First-principles data

[PBEsol] wurtzite BeO (P63mc): hole mass (harmonic mean over directions) = 1.027 m_e, shear modulus (Hill average) = 154.1 GPa, Young's modulus (Hill average) = 373.9 GPa, elastic constant C11 = 435.9 GPa, elastic constant C12 = 125.5 GPa; vs experimental value: shear modulus = 165 GPa (polycrystal, 293 K), Young's modulus = 345 GPa (sintered ceramic), C11 = 470 GPa (bromellite), C12 = 126.5 GPa (wurtzite, single crystal, 298 K, adiabatic)
[PBEsol] CsHgF3 (Pm-3m), on the lattice of CsCdF3 (remark: doubtful): hole mass (harmonic mean over directions) = 0.797 m_e
[PBE] w-aluminium nitride, under an applied pressure of 1.5 GPa: hole mass (harmonic mean over directions) = 0.656 m_e
[GLLB-SC] calcite CaCO3 (R-3c), at 20 GPa: hole mass (harmonic mean over directions) = 3.484 m_e
[PBEsol] wurtzite beryllium monosulfide: hole mass (harmonic mean over directions) = 0.572 m_e
[PBE+D3(BJ)] hexagonal lanthanum oxysulphide, +2.4% biaxial (0001) strain at constant perpendicular cell length: hole mass (harmonic mean over directions) = 1.843 m_e, energy relative to the unstrained cell = 16.22 meV/atom, mean in-plane stress, positive in tension = 5.122 GPa
[GLLB-SC] InI (Cmcm), at 3 GPa: hole mass (harmonic mean over directions) = 0.128 m_e
[PBE] wurtzite carborundum, under +1.5% shear between [0001] and [11-20]: hole mass (harmonic mean over directions) = 0.697 m_e, energy relative to the unstrained cell = 1.117 meV/atom, shear stress = 2.272 GPa; vs experimental value: unstrained SiC (4H, P63mc): hole mass = 1 m_e (300 K)
[PBEsol] MgO (Fm-3m), -3.6% biaxial strain in the (111) plane: hole mass (harmonic mean over directions) = 0.856 m_e, shear modulus (Hill average) = 147.2 GPa, Young's modulus (Hill average) = 354.8 GPa, energy relative to the unstrained cell = 32.23 meV/atom, mean in-plane stress, positive in tension = -16.30 GPa; vs experimental value: MgO (Fm-3m): Young's modulus = 310 GPa (at room temperature, on a single crystal); unstrained MgO (periclase, Fm-3m): shear modulus = 130.8 GPa (298 K)
[PBEsol] SrPbMo2O8 (I-4, tetragonal): hole mass (harmonic mean over directions) = 1.972 m_e, shear modulus (Hill average) = 29.82 GPa, Young's modulus (Hill average) = 78.79 GPa, highest zone-centre vibration of the computed cell = 871.8 cm⁻¹, energy of mixing from SrMoO4 and PbMoO4 in the I41/a structure = -0.507 meV/atom, Poisson's ratio (Hill average) = 0.321
[WC] ZnO (F-43m), -1% biaxial strain in the (001) plane: hole mass (harmonic mean over directions) = 0.332 m_e, energy relative to the unstrained cell = 0.763 meV/atom, mean in-plane stress, positive in tension = -1.024 GPa; vs experimental value: unstrained ZnO (wurtzite, P63mc): hole mass = 0.59 m_e
[LDA] Ba4S3O (Pm-3m, cubic): hole mass (harmonic mean over directions) = 1.107 m_e, shear modulus (Hill average) = 30.10 GPa, Young's modulus (Hill average) = 76.13 GPa, highest zone-centre vibration of the computed cell = 202.1 cm⁻¹, Poisson's ratio (Hill average) = 0.265, longitudinal speed of sound in a polycrystal = 4.447 km/s